DFT results

Compound & Space group & Case & Method & Remark & Result & experiment \\
\hline
AlNiCu & No. 107 & - & DFT (PBEsol) & - & density ρ 7.048 g/cc; nearest-neighbor distance averaged over all atoms 2.454 Å; lattice parameter a 2.914 Å; unit cell dimension c 8.280 Å; mean distance between the aluminum site and the 12 closest atoms 2.597 Å & - \\
FeCoPdNi & No. 47 & +3% (100) biaxial strain & CHGNet 0.3.0 (machine-learned potential) & - & volume per atom 12.4 Å³/atom & - \\
Ti$_{4}$CN$_{3}$ & No. 221 & at p = 2.5 GPa & PET-MAD-S 1.6 (machine-learned potential) & - & volume per atom 9.6 Å³/atom & - \\
NaZnP & No. 186 & in the NaSnP lattice & HSEsol & - & theoretical energy gap 0.00 eV & - \\
Mg$_{10}$GeBi & No. 5 & +2.4% (001) biaxial strain & DFT (PBE) & - & lattice parameter a 11.26 Å; unit-cell edge length b 5.620 Å; unit cell dimension c 9.435 Å; density ρ 3.100 g/cc; nearest-neighbor distance averaged over all atoms 3.059 Å; shortest Bi–neighbor distance in the first coordination shell 3.204 Å & - \\
ordered LaCl$_{1.5}$I$_{1.5}$ & No. 38 & [100] axis strained uniaxially by -0.75% & HSEsol & - & theoretical energy gap 2.69 eV & - \\
Ba$_{2}$TiSnO$_{6}$ & No. 25 & -1.2% (100) biaxial strain & DFT (PBE) & - & effective mass of electrons 0.36 m_e & - \\
TiTaSiGe & No. 8 & sheared by +3.6% between the [001] and [010] axes & revPBE & - & density of electronic states g(E) within roughly 0.2 eV on either side of the Fermi level 0.498 states/eV per atom; mean Fermi speed 4.346 10⁵ m/s; strain energy E$_{s}$ 3.543 meV atom⁻¹; shearing stress 1.853 GPa & - \\
Ag$_{3}$CuNi$_{2}$Sn$_{2}$ & No. 6 & -2% (001) biaxial strain & DFT (PBEsol) & - & maximum first-shell bond length around nickel 3.074 Å; lattice strain perpendicular to the (001) planes 2.805 % & - \\
HfMo$_{4}$CN$_{4}$ & No. 44 & - & optB88-vdW & doubtful: it includes the strain energy of another functional's geometry & enthalpy of formation -0.61 eV atom⁻¹ & - \\
Ga2CS & P3m1 & +2% biaxial strain in the (0001) plane & DFT-LDA & - & volume per atom 16.0 Å³/atom & - \\
cobalt (Co) & No. 225 & - & r2SCAN meta-GGA & - & volume per atom 10.9 Å³/atom & volume 11.17 Å³/atom (diffraction) \\